Computed values

triclinic FeTiO3 (iron(II) titanate) (P-1) | r2SCAN+U | magnetic moment per atom: 0.0 μB/atom
BaNiO2 (Pnma) | r2SCAN+rVV10 | incompressibility: 89 GPa
orthorhombic GaSi3Ta5 (Pnma) | DFT (r2SCAN) | formation energy: -0.5 eV/atom
monoclinic La4NiS3 (P2/c) | DFT (r2SCAN) | mass per unit volume: 5.71 g cm⁻³ | formation energy with respect to competing phases: 54 meV atom⁻¹ | cohesive energy: 5.49 eV/atom | electronic DOS g(E_F): 0.54 per eV per atom
monoclinic Mg5N8Re2 (Pm) | DFT (r2SCAN) | mass per unit volume: 4.88 g cm⁻³ | cohesive energy: 4.89 eV/atom
CuPt-ordered GaInP2 (R3m), carriers: electrons | a thermal average over PBEsol's bands (fitted to HSE06's) | electron conductivity effective mass (HSE06): 0.133 m_e
monoclinic FO5SSb (P21/c) | G0W0 with spin-orbit coupling | theoretical band gap: 5.8 eV
monoclinic AuNb3O28Y12 (P2) | hybrid DFT (HSE06) | formation energy: -3.2 eV/atom
tetragonal GdNbO4 (gadolinium niobate) (I41/amd) | hybrid DFT (HSE06) | theoretical band gap: 5.7 eV [measured: GdNbO4 (C2/c): optical gap 4.93 eV (from a fit that allows for excitons, at an unstated temperature, by diffuse reflectance, on a powder)]
triclinic Bi2O7Si2 (P-1), spin-unpolarized | B3LYP | theoretical minimum vertical gap between the valence and conduction bands: 5.18 eV | mass per unit volume: 6.17 g cm⁻³
cubic CoFe2Pt (Fm-3m) | DFT (r2SCAN) | theoretical band gap: 0.0 eV
monoclinic Mg5O9Zn4 (C2/m) | DFT (r2SCAN) | formation energy: -2.3 eV/atom
orthorhombic Gd2Pt (Pnma) | DFT (r2SCAN) | incompressibility: 71 GPa
hexagonal Cu2Zn3Zr(11-21) surface (P6/mmm) | DFT (r2SCAN) | WF: 4.4 eV
Be2SiC2 (Ibca) | DFT (r2SCAN) | magnetic moment per atom: 0.0 μB/atom
CaGaN (P4/nmm) | DFT (r2SCAN) | G-modulus: 57 GPa | Young's modulus: 139 GPa
orthorhombic N14Re7Zr2 (Cmcm) | DFT (r2SCAN) | mass per unit volume: 10.54 g cm⁻³ | formation energy with respect to competing phases: -20 meV atom⁻¹ | cohesive energy: 6.20 eV/atom | electronic DOS g(E_F): 0.10 per eV per atom
trigonal Ag12Ca5Te12Zn (P-31m) | HSEsol | formation energy: -0.7 eV/atom
tetragonal Ba2HfO4(001) surface (I4/mmm) | the study of adsorption in HSE06 (starting from r2SCAN's structures) | F adsorption energy (HSE06): 0.85 eV
monoclinic Al3GaO6 (Cm) | HSEsol | magnetic moment per atom: 0.0 μB/atom
orthorhombic AlAsMgTe(010) surface (Pca21) | r2SCAN+rVV10 | γ_surf: 0.4 J/m^2
tetragonal Bi4CsGaTa13(001) surface (P4mm) | DFT (r2SCAN) | γ_surf: 0.2 J/m^2
monoclinic AuHf2O12P3(100) surface (C2) | DFT (r2SCAN) | γ_surf: 0.7 J/m^2
orthorhombic Te2Tl2Zn (Ibam) | G0W0@r2SCAN (with r2SCAN's spin-orbit coupling added) | theoretical minimum direct band gap (G0W0+SOC): 1.51 eV | theoretical G₀W₀+SOC gap difference E_g(direct) − E_g(fundamental): 0.46 eV